{"compound": "orthorhombic AgV5", "space_group": "Cmmm, #65", "method": "r2SCAN+SOC", "calculated VBM–CBM gap [eV]": 0.00}
{"compound": "rhombohedral SnSrS2", "space_group": "R-3m, #166", "system": "keeping the SrPbS2 lattice", "method": "GLLB-SC", "calculated VBM–CBM gap [eV]": 2.52}
{"compound": "tetragonal AuPtSc", "space_group": "I4mm, #107", "method": "SCAN", "calculated VBM–CBM gap [eV]": 0.00}
{"compound": "tetragonal ZnHg2CdTe4", "space_group": "P-4m2, #115", "system": "-1% isotropic strain within the (110) plane", "method": "GW (G0W0 from HSE06)", "calculated VBM–CBM gap [eV]": 0.91}
{"compound": "cubic AgNi4Zr", "space_group": "F-43m, #216", "method": "DFT-HSE06", "calculated VBM–CBM gap [eV]": 0.00}
{"compound": "hexagonal Ba2Zn2SiSn", "space_group": "P-6m2, #187", "method": "HSEsol", "calculated VBM–CBM gap [eV]": 0.00}
{"compound": "monoclinic CrTiNa2S4", "space_group": "P2/m, #10", "method": "DFT-HSE06", "remark": "doubtful", "calculated VBM–CBM gap [eV]": 1.35}
{"compound": "orthorhombic CuGeO3", "space_group": "Pmma, #51", "system": "-1% [010] uniaxial strain", "observed": "unstrained CuGeO3 (orthorhombic chain germanate, Pmma): band gap 3.5 eV (optical absorption)", "method": "PBEsol+SOC", "remark": "not the ground state", "calculated VBM–CBM gap [eV]": 0.00}
{"compound": "tetragonal AuNb7", "space_group": "P4/mmm, #123", "system": "P = 4 GPa", "method": "LDA (VWN)", "calculated VBM–CBM gap [eV]": 0.00}
{"compound": "Y6Al2O", "space_group": "Fm-3m", "method": "DFT-HSE06", "calculated VBM–CBM gap [eV]": 0.00}
{"compound": "monoclinic LaTe2", "space_group": "C2/m, #12", "method": "DFT-PBEsol", "calculated VBM–CBM gap [eV]": 0.46}
{"compound": "cubic GeSi7", "space_group": "P-43m, #215", "method": "GLLB-SC", "calculated VBM–CBM gap [eV]": 0.73}
{"compound": "trigonal Ga4Te3Se", "space_group": "P3m1, #156", "system": "+0.75% shear deformation between [0001] and [11-20]", "method": "HISS+SOC", "calculated VBM–CBM gap [eV]": 1.24}
{"compound": "tetragonal ZnPbTe2", "space_group": "P-4m2, #115", "method": "LAK", "calculated VBM–CBM gap [eV]": 0.42}
{"compound": "monoclinic NbTaBi2O8", "space_group": "C2, #5", "method": "DFT-HSE06", "calculated VBM–CBM gap [eV]": 3.85}
{"compound": "MgGeO3 ilmenite", "system": "-3% isotropic strain within the (10-10) plane", "observed": "unstrained MgGeO3 (Pbca): optical gap 5.68 eV (polycrystal, 295 K, diffuse reflectance)", "method": "DFT-r2SCAN", "calculated VBM–CBM gap [eV]": 5.09}
{"compound": "trigonal Pt2ZrS2Se4", "space_group": "P3m1, #156", "system": "+1.5% shear deformation between [11-20] and [1-100]", "method": "HISS", "remark": "doubtful", "calculated VBM–CBM gap [eV]": 0.28}
{"compound": "orthorhombic HfSi3O8", "space_group": "Immm, #71", "method": "DFT-HSE06", "calculated VBM–CBM gap [eV]": 5.49}
{"compound": "monoclinic PbCa2SrTeSe3", "space_group": "Pm, #6", "method": "optB88-vdW", "calculated VBM–CBM gap [eV]": 2.07}
{"compound": "tetragonal Pb2CsF5", "space_group": "I4/mmm, #139", "system": "+1.6% [100] uniaxial strain", "method": "DFT-HSE06", "calculated VBM–CBM gap [eV]": 4.82}
{"compound": "monoclinic C4SiGe5", "space_group": "Cm, #8", "method": "DFT-HSE06", "calculated VBM–CBM gap [eV]": 0.00}
{"compound": "TiWGe2Si2", "space_group": "F222", "method": "AM05", "calculated VBM–CBM gap [eV]": 0.00}
{"compound": "triclinic MoCrTa4Ti4", "space_group": "P-1, #2", "system": "-3.6% isotropic strain within the (001) plane", "method": "SOGGA11", "calculated VBM–CBM gap [eV]": 0.00}
{"compound": "Sr3Mn2O8", "space_group": "R-3m", "method": "DFT-PBEsol", "calculated VBM–CBM gap [eV]": 0.94}